Sc<sub>2</sub>Cl<sub>2</sub>I<sub>3</sub>Br (space group #1)
functional: r2SCAN+D3(BJ)
mean atomic volume: 34.3 A^3/atom

AuZr<sub>2</sub>C (space group #194)
functional: PBEsol
mean atomic volume: 16.5 A^3/atom

ullmannite-type IrSbSe (space group #198)
functional: N12
mean atomic volume: 19.5 A^3/atom

Ni<sub>4</sub>Sr<sub>3</sub>BaSi<sub>4</sub> (space group #107), +0.75% (100) biaxial strain
functional: r2SCAN
mean atomic volume: 24.8 A^3/atom

ordered Cs0.5KRb0.5AuP (space group #6), under biaxial strain of -1% in the (001) plane
functional: r2SCAN+D3(BJ)
mean atomic volume: 29.7 A^3/atom

tetragonal SrHfO3 (space group I4/mcm), +4.5% biaxial strain in the (100) plane
functional: r2SCAN
mean atomic volume: 14.5 A^3/atom

monoclinic barium carbonate
functional: r2SCAN
mean atomic volume: 15.7 A^3/atom
experimental value: BaCO3 (Pnma): volume = 15.23 Å³/atom (diffraction)

CdLi<sub>2</sub>I<sub>4</sub> (space group #65)
functional: r2SCAN
mean atomic volume: 31.8 A^3/atom

Zn<sub>7</sub>S<sub>4</sub>Te<sub>3</sub> (space group #160)
functional: PBEsol
mean atomic volume: 22.8 A^3/atom

InCuMgTeS<sub>2</sub> (space group #8)
functional: r2SCAN
mean atomic volume: 24.7 A^3/atom

rock-salt strontium selenide, -2.4% (001) biaxial strain
functional: r2SCAN
mean atomic volume: 29.7 A^3/atom
experimental value: unstrained SrSe (Fm-3m): volume = 30.23 Å³/atom (diffraction)

CsRbSi2H4 (space group P1)
functional: PBEsol
mean atomic volume: 24.0 A^3/atom

SrYGa (space group I4/mmm)
functional: r2SCAN+SOC
mean atomic volume: 32.2 A^3/atom

RhZr<sub>2</sub>Hf (space group #123)
functional: HISS
mean atomic volume: 20.1 A^3/atom

BaNaOH (space group #129)
functional: SevenNet-l3i5 (machine-learned potential)
mean atomic volume: 18.2 A^3/atom

Cd<sub>7</sub>S<sub>4</sub>Se<sub>3</sub> (space group #160)
functional: PET-OMat-S (machine-learned potential)
mean atomic volume: 27.7 A^3/atom